tetragonal AlTiSb$_2$ in P$\bar{4}$m2
functional: BLYP
density of states within about 0.2 eV of the Fermi level: 0.973 states/eV per atom
mean Fermi velocity: 1.380 10⁵ m/s
spin polarisation near the Fermi level: 95.13 %
largest spin moment on one atom: 0.943 μB

trigonal lanthana in P$\bar{3}$m1
functional: LDA
remark: without LO-TO splitting
highest zone-center phonon frequency: 448 cm-1
measured: highest zone-centre phonon = 408 cm⁻¹ (single crystal, Raman spectroscopy)

monoclinic ordered Si$_{1.5}$Ge$_{1.5}$N$_4$ in Pm, -2.25% (001) biaxial strain, out-of-plane dimension fixed
functional: PBE
hole mass (harmonic mean over directions): 1.363 m_e

B13Ge2 in R-3m
functional: PBE
density of states within about 0.4 eV of the Fermi level: 0.132 states/eV per atom
shear modulus (Hill average): 105.5 GPa
Young's modulus (Hill average): 256.6 GPa
elastic constant C11: 354.9 GPa
elastic constant C12: 116.9 GPa
elastic constant C13: 29.24 GPa